DFT results

TiHf$_3$O$_8$ in I$\bar{4}$2m, No. 121
functional: MS2
calculated band gap: 3.7 eV

zinc-blende BP in F$\bar{4}$3m, No. 216, (110) face, 20.9 Å slab
functional: PBE
ionization energy: 5.5 eV

Al$_2$InP$_3$ in P3m1, No. 156, (11$\bar{2}$0) face, 8.0 Å slab
functional: PBEsol+D3(BJ)
electron affinity: 4.1 eV

AlScCO in P6$_3$mc, No. 186, neutral vacancy on the C sublattice, supercell of 32 atoms
functional: PBEsol
mean outward shift of the defect site's first shell of neighbours: 0.081 Å
largest shift of a host atom: 0.086 Å

willemite-II Si$_3$N$_4$ in I$\bar{4}$3d, No. 220, neutral vacancy on the N sublattice, N-rich environment, 28 atoms per supercell
functional: PBEsol
remark: doubtful: it includes the strain energy of another functional's geometry
formation energy: 5.4 eV

Bi$_2$MnSe$_4$ in P$\bar{1}$, No. 2
functional: r2SCAN
remark: not the ground state
largest spin moment on one atom: 4.418 μB
experiment: Bi2MnSe4 (C2/m): ordered moment 3.45 μB (single crystal, for Mn, 4.2 K, single-crystal neutron diffraction)

NbTaC$_2$ in P$\bar{6}$m2, No. 187, (11$\bar{2}$0) face, 9.3 Å slab
functional: r2SCAN
surface energy: 2.4 J/m2

WGeSi in I4mm, (110) surface, 7.0 Å film
functional: revPBE
calculated band gap: 0.0 eV

Al$_4$Mg$_3$ in C2/m, No. 12, substitutional Zn impurity at the Al site (next to 6 Al and 6 Mg), 5% Zn-doped
functional: LDA
remark: doubtful: the cells may differ in a second way, such as a distortion that only some of them made, so their differences needn't come from the stated change
density of states within about 0.4 eV of the Fermi level: 0.412 states/eV per atom

Mo$_3$W in Cmmm, No. 65, (010) face, 8.9 Å slab
functional: PBEsol
surface energy: 3.2 J/m2

rhombohedral Al$_4$C$_3$ in R$\bar{3}$m, No. 166, (11$\bar{2}$0) face, 6.7 Å slab
functional: PBEsol
electron affinity: 3.4 eV

PtAsBr in P3m1, No. 156, free-standing 2D crystal, 2L
functional: PBEsol
remark: doubtful
ionization energy: 4.5 eV

cubic perovskite CaCsF$_3$, neutral vacancy on the Ca sublattice, relative to the pure elements, supercell of 35 atoms
functional: SevenNet-l3i5 (machine-learned potential)
formation energy: 12.2 eV

In$_2$Sc$_3$N$_5$ in C2/m, No. 12, neutral interstitial N, relative to the pure elements, supercell of 30 atoms
functional: MACE-MPA-0 (machine-learned potential)
formation energy: 2.9 eV

Sn$_2$S$_2$SeTe in P3m1, No. 156, neutral interstitial S, relative to the pure elements, supercell of 24 atoms
functional: PET-MAD-S 1.6 (machine-learned potential)
remark: doubtful: it includes the strain energy of another functional's geometry
formation energy: 0.6 eV

Zn$_2$MgO$_3$ in Imm2, No. 44, (010) face, 9.7 Å slab
functional: PBE
remark: doubtful: it includes the strain energy of another functional's geometry
surface energy: 0.9 J/m2

Mo$_2$Nb in P$\bar{3}$m1, No. 164, (10$\bar{1}$0) face, 7.9 Å slab
functional: WC
remark: doubtful: the cells may differ in a second way, such as a distortion that only some of them made, so their differences needn't come from the stated change
density of states within about 0.2 eV of the Fermi level: 0.968 states/eV per atom

Zn$_3$MgS$_3$Se in Cm, No. 8, (010) face, 9.7 Å slab
functional: PBEsol
calculated band gap: 2.5 eV

NiPt$_2$CoSi$_4$ in Pm, No. 6
functional: LDA
density of states within about 0.4 eV of the Fermi level: 0.267 states/eV per atom

Sc$_3$BIn in R$\bar{3}$m, No. 166, substitutional C impurity at the B site, 1/7 substitution
functional: r2SCAN
remark: doubtful: it includes the strain energy of another functional's geometry
substitution energy: -1.6 eV

BiSb, (11$\bar{2}$0) surface slab, roughly 9 Å in thickness, outermost Sb sites occupied by Sn
functional: PBE
calculated band gap: 0.0 eV

CrAs, (010) surface slab, ≈7-Å-thick layer
functional: PBE
work function: 4.8 eV

VFeTe$_4$ in P$\bar{6}$m2, No. 187, neutral vacancy on the Te sublattice (next to 3 V), supercell of 24 atoms
functional: rev-vdW-DF2
mean outward shift of the defect site's first shell of neighbours: 0.477 Å
largest shift of a host atom: 1.657 Å

Ge$_3$C in P$\bar{4}$m2, No. 115
functional: PET-OMAD-S (machine-learned potential)
volume: 17 Å³/atom

hexagonal ZnLiSb in P6$_3$mc, No. 186, (10$\bar{1}$0) face, 7.7 Å slab
functional: PBE
calculated band gap: 0.3 eV

2H-CoBaO$_3$ in P6$_3$/mmc, No. 194, substitutional Sr impurity at the Ba site, 25% Sr-doped
functional: r2SCAN
spin polarisation near the Fermi level: -93.74 %
net spin moment of the cell: 4 μB
largest spin moment on one atom: 0.805 μB

Hg$_2$K in Imma, No. 74, substitutional La impurity at the K site, 1/8 substitution
functional: optB88-vdW
remark: doubtful: it includes the strain energy of another functional's geometry
substitution energy: -0.2 eV

InBP2 in R3m, (11-20) surface, 5.4 Å film
functional: optB86b-vdW
calculated band gap: 0.2 eV

RhF$_3$ in R$\bar{3}$c, No. 167, substitutional O impurity at the F site, 16.7% O-doped
functional: PBE
lattice constant a: 4.969 Å
lattice constant c: 13.61 Å
mean distance from the doped site to its 2 nearest neighbours: 1.872 Å
change in volume per atom: -0.780 %

CdCoIrSi in P4mm, No. 99, (110) face, 8.0 Å slab
functional: r2SCAN
remark: doubtful: it includes the strain energy of another functional's geometry
surface energy: 1.6 J/m2

2H-WS$_2$, free-standing 2D crystal, 1-layer slab
functional: r2SCAN+rVV10
remark: doubtful: it includes the strain energy of another functional's geometry
formation energy: -0.9 eV/atom

In4GaP5 in R3m
functional: SevenNet-0+D3(BJ) (machine-learned potential)
volume: 24 Å³/atom